Computed values

Within r²SCAN, Ag₂Cu₃AuSn₂ (Pm, #6) is found to have a near-Fermi-level density of states (DOS, window half-width ≈ 0.2 eV) of 0.249 states/eV per atom. NbMoCN (R3m, #160) ((0001)-plane biaxial strain: -1%) was studied in PBE, where its average volume per atom equals 10.8 Å^3/atom. A nanosheet of FeOCl was studied in HSE06 (remark: not the ground state), where its maximum local spin moment equals 4.183 μB. zinc-blende Si₀.₅Ge₀.₅ was studied in PBEsol, where its bulk modulus B equals 77 GPa. ordered ZrS₀.₅Se₁.₅ (P3m1, #156) was studied in GFN1-xTB (tight binding) (remark: doubtful: it relaxed to a cell whose proportions differ from the given one's by over 8%; without LO-TO splitting), where its top zone-centre optical mode equals 252 1/cm. PbAlSiH (P3m1, #156) was studied in optB88-vdW (remark: without LO-TO splitting), where its top zone-centre optical mode equals 1349 1/cm. A sheet of GeBi2SeTe3 was studied in LDA (remark: doubtful), where its CBM depth below vacuum equals 5.20 eV. ordered Ge₀.₅Si₂.₅N₄ (Pm, #6) (-1.6% [100] uniaxial strain) was studied in CHGNet 0.3.0 (machine-learned potential), where its average volume per atom equals 10.9 Å^3/atom. fluorite TiO₂ (Fm-3m, #225) was studied in PBEsol, where its average volume per atom equals 9.1 Å^3/atom. In experiments on TiO2 (P42/mnm), the volume is 10.39 Å³/atom (300 K, diffraction). CuPt-ordered Ga₀.₅Al₀.₅As ((0001) plane strained biaxially by +2%, remaining dimensions unchanged) was studied in HSE06@PBE, where its calculated minimum vertical band gap equals 0.938 eV. PbGeSi₁₀ (Cm, #8) was studied in MACE-MPA-0 (machine-learned potential), where its E_f equals 0.12 eV/atom. K₂Ag₂SeTe (P4mm, #99) was studied in r²SCAN, where its average volume per atom equals 28.2 Å^3/atom.